Compound & Symmetry & Case & Method & Remark & Result & measured \\
\hline
LuTi$_{2}$Ga$_{4}$ & I4/mmm, #139 & +3.6% axial strain in the [001] direction & HSE06 hybrid DFT & - & volume 17.6 Å³/atom & - \\
Sn$_{2}$Ge$_{2}$Se$_{3}$Te & Pm, #6 & - & r²SCAN+rVV10 & without LO-TO splitting & highest phonon wavenumber at q = 0 (without LO–TO splitting) 213 cm-1 & - \\
BaCa$_{2}$MgSi$_{2}$O$_{8}$ & P$\bar{3}$, #147 & - & SevenNet-l3i5 (machine-learned potential) & - & volume 12.8 Å³/atom & volume = 12.38 Å³/atom (diffraction) \\
ordered Ba$_{0.75}$Sr$_{0.25}$C$_{2}$ & C2, #5 & - & r²SCAN+D3(BJ)-ATM & - & conduction-band effective mass 0.55 m_0 & - \\
MgCdSi$_{2}$S$_{6}$ & R3, #146 & - & r²SCAN+D3(BJ)-ATM & doubtful: it includes the strain energy of another functional's geometry & mixing energy relative to MgSiS$_{3}$ and CdSiS$_{3}$ in the R$\bar{3}$ structure 4.065 meV per atom & - \\
MnGe$_{2}$I$_{6}$ & C2/m, #12 & at the lattice parameters of MgGe$_{2}$I$_{6}$ & rVV10 & - & lowest optical-branch frequency at the BZ center (negative for an imaginary mode) 34.86 cm-1 & - \\
copper selenophosphate (Cu$_{3}$PSe$_{4}$) & P$\bar{4}$3m, #215 & +1% isotropic strain within the (001) plane & r2SCAN meta-GGA & - & ρ 5.406 g/cm^3; mean nearest-neighbour distance 2.352 Å; minimum distance from Cu to its nearest neighbors 2.390 Å; distance from Cu to its farthest first-shell neighbor 2.396 Å; strain along the (001) plane normal -1.322 % & - \\
HfZn3 & Pm-3m & - & SOGGA & - & E$_{f}$ -0.20 eV atom⁻¹ & - \\
Cu$_{3}$WAs$_{2}$ & P$\bar{4}$m2, #115 & - & r²SCAN+rVV10 & - & density of states N(E) averaged over approximately E$_{F}$ ± 0.2 eV 0.278 states/eV per atom & - \\
chromium silicon tritelluride (CrSiTe$_{3}$) & R$\bar{3}$, #148 & - & rVV10 & - & volume 28.4 Å³/atom & - \\
TiNi$_{4}$Ga & Cmmm, #65 & - & r2SCAN meta-GGA & - & ρ 7.861 g/cm^3; mean nearest-neighbour distance 2.390 Å; cell parameter a 4.676 Å; b-axis length 7.965 Å; unit-cell parameter c 3.997 Å; Ti-site bond length averaged over the 18 nearest neighbours 2.933 Å & - \\
ScNiRhSi$_{2}$ & I$\bar{4}$m2, #119 & - & AM05 & - & density of states N(E) averaged over approximately E$_{F}$ ± 0.2 eV 0.597 states/eV per atom & - \\
TiAl2 & Cmmm & -2% biaxial strain in the (100) plane & r²SCAN+D3(BJ)-ATM & - & volume 15.1 Å³/atom & unstrained TiAl2 (Cmmm): volume = 16.09 Å³/atom (diffraction) \\
HfTi$_{5}$C$_{6}$ & P$\bar{3}$m1, #164 & - & r2SCAN meta-GGA & - & volume 10.5 Å³/atom & - \\
Ruddlesden–Popper antiperovskite Li$_{7}$O$_{2}$Br$_{3}$ & - & - & PET-OMat-S (machine-learned potential) & without LO-TO splitting & highest phonon wavenumber at q = 0 (without LO–TO splitting) 569 cm-1 & - \\
TiAg$_{2}$ & P4/nmm, #129 & - & HSE06 hybrid DFT & - & calculated VBM–CBM gap 0.00 eV & - \\